With DFT (PBE), we obtain for Ti4Pt3NiSi8 in Pm a formation energy of -0.5 eV/atom.

With DFT (PBE), we obtain for GaAl2BN4 in Aem2 a V/N of 10 Å³/atom.

Calculations on A15 Mo3Al in Pm-3n with DFT (r2SCAN) (remark: doubtful: it includes the strain energy of another functional's geometry) yield a formation energy of -0.2 eV/atom.

With GW (G₀W₀@PBEsol), we obtain for In2ClI in Amm2 a calculated smallest valence-to-conduction band gap at the same k-point of 1.964 eV.

With DFT (PBEsol), we obtain for CsCl-type ruthenium monosilicide in Pm-3m a V/N of 12 Å³/atom.

Calculations on V6Mo2FeO18 in C2 with DFT (r2SCAN) yield a largest single-site spin moment (m_max) of 3.540 Bohr magnetons.

With PET-OMat-S (machine-learned potential), we obtain for Al4NP2As in R3m a min. optical phonon freq. at Γ (imag. as negative) of 66.83 1/cm.

With DFT (LDA), we obtain for Ta2WMoS8 in Pmm2 (remark: doubtful: it includes the strain energy of another functional's geometry) a formation energy of -1.1 eV/atom.

With revTPSS, we obtain for Sr2TiNbO6 in P4/mmm (+2.25% biaxial strain in the (001) plane) an electronic DOS in a window of about ±0.2 eV centered on the Fermi energy of 0.215 states/eV per atom.

Calculations on Ga2TeSe in P63mc with PET-MAD-S 1.6+D3(BJ) (machine-learned potential) yield a formation energy of -0.5 eV/atom.

With DFT (PBE), we obtain for Au2CuSn in P21/m (remark: doubtful: it includes the strain energy of another functional's geometry) a formation energy of 0.0 eV/atom.

Experiment gives SnS (Fm-3m) a volume of 24.39 Å³/atom (diffraction). Calculations on rock-salt SnS in Fm-3m with MACE-MPA-0 (machine-learned potential) yield a V/N of 25 Å³/atom.

Calculations on Ba2HfPbO6 in P4/mmm with DFT (PBE) yield a formation energy of -2.5 eV/atom.

Calculations on Hf2TiO6 in P-3m1 with LDA (VWN) yield a reciprocal of the direction-averaged inverse hole effective mass of 0.683 m_e.

With DFT (PBE), we obtain for ZnIn2SnO6 in P-6m2 a V/N of 13 Å³/atom.

In experiments on ZrN (Fm-3m), the volume is 11.99 Å³/atom (diffraction). Calculations on zirconium nitride in P63/mmc with AM05 yield a V/N of 12 Å³/atom.

Calculations on BP in F-43m (on the lattice of BAs) with DFT (r2SCAN) yield a mean distance to the closest neighbouring atom of 2.071 Å and an average P-site bond length (4 nearest neighbors) of 2.071 Å.

Calculations on rutile (titanium dioxide) ([001], [100] shear strain component = +4.5%) with DFT (PBEsol) (remark: doubtful) yield a min. optical phonon freq. at Γ (imag. as negative) of -55.28 1/cm.

With PET-OMAD-S (machine-learned potential), we obtain for GaAl4Sb5 in R3m ((0001) biaxial strain, ε = +1.5%) a V/N of 30 Å³/atom.

With AM05+U, we obtain for Ca2SnTiO6 in P4/mmm (remark: doubtful) a reciprocal of the direction-averaged inverse hole effective mass of 1.134 m_e.

In the lab, ZnCr2Se4 (Fd-3m) shows an optical gap of 1.28 eV (at room temperature, by optical measurement, on a single crystal). With DFT (PBEsol), we obtain for spinel ZnCr2Se4 (-2.4% axial strain in the [111] direction) (remark: doubtful: so small a gap may close between the k-points) a calculated energy gap of 0.1 eV.

Calculations on cubic Ba2BiTaO6 (-0.75% axial strain in the [001] direction) with DFT (PBEsol) yield a me* of 0.67 m_e.

With PBE+U, we obtain for Rb2FeCoF6 in Fm-3m a formation energy of -2.6 eV/atom.

In the lab, unstrained Zn3P2 (P42/nmc) shows a band gap of 1.5 eV (300 K, direct). With HSE06@PBE, we obtain for alpha-zinc phosphide in P42/nmc ((001) biaxial strain, ε = +1.6%) a calculated smallest valence-to-conduction band gap at the same k-point of 0.815 eV.